Task: estimate the DFT (PBEsol) result for a (10-10) slab of Pt₂Al₃ (about 11 Å thick, with Ga for the outermost Al).
Answer: work function 4.84 eV

Task: estimate the MEAM (force field) result for L10 NiPd.
Answer: average volume per atom 13.1 A^3/atom

Q: What does MACE-MPA-0 (machine-learned potential) give for the (001) surface of Hf2Cd (space group I4/mmm) (13.7 Å film)?
A: The surface energy is 2.52 J/m2.

Q: What does DFT (PBEsol) give for As at the Se position (As_Se) (next to 3 W) in WCrSe₄ (space group No. 187) (1 in 16)?
A: The theoretical highest occupied to lowest unoccupied eigenvalue gap is 0.000 eV.

Q: What does DFT (PBE) give for the (110) surface plane of ScTaGe₄ (space group No. 22) (4.5 Å film)?
A: The mean density of states in a window of roughly ±0.2 eV centred on E_F is 0.495 states/eV per atom.

Task: estimate the SevenNet-0+D3(BJ) (machine-learned potential) result for Si at the In position (Si_In) (site 2 of 2) in In₂GaAlN₄ (space group No. 82) (1 in 8).
Answer: energy of substitution -2.30 eV

Task: estimate the r2SCAN meta-GGA result for the (110) surface plane of TaTiC₂ (space group No. 123) (8.8 Å film).
Answer: mean density of states in a window of roughly ±0.2 eV centred on E_F 0.215 states/eV per atom

Task: estimate the DFT (PBE) result for a neutral Ga-on-Al antisite (site 3 of 4) in GaAl4P5 (space group Cm) (30-atom cell).
Answer: mean outward relaxation of the nearest neighbours around the defect 0.006 angstrom and greatest distance moved by any host atom 0.007 angstrom

Q: What does DFT (PBEsol) give for In2GaB3Al2P8 (space group Pm)?
A: The E_form is -0.14 eV per atom.

Q: What does MACE-MPA-0 (machine-learned potential) give for Sc3P2 (space group P4/m)?
A: The B_0 is 91 GPa.

Task: estimate the DFT (PBE) result for a neutral vacancy on the N sublattice (V_N) in anti-rutile dititanium nitride (24-atom cell, Ti-rich).
Answer: formation energy E_f 0.25 eV

Q: What does DFT (PBEsol) give for the (11-20) surface plane of ZnSnAsSb (space group No. 160) (8.5 Å film)?
A: The conduction band minimum below the vacuum level is 4.45 eV.

When InN (P63mc) is measured, the volume is 15.39 Å³/atom (diffraction).
Task: estimate the DFT (PBEsol) result for rock-salt InN (space group Fm-3m).
Answer: average volume per atom 12.5 A^3/atom

Q: What does PET-MAD-S 1.6 (machine-learned potential) give for C at the N position (C_N) in WC-type niobium(III) nitride (1 in 18)?
A: The energy of substitution is 1.54 eV.

Q: What does DFT (PBE) give for In₃Al₃As₂PBi₃ (space group No. 8)?
A: The avg. distance from As to its 4 NNs is 2.662 angstrom and the avg. distance from P to its 4 NNs is 2.577 angstrom.

Q: What does DFT (PBE) give for the (110) surface plane of zinc-blende beryllium monosulfide (space group No. 216) (5.2 Å film)?
A: The conduction band minimum below the vacuum level is 4.29 eV.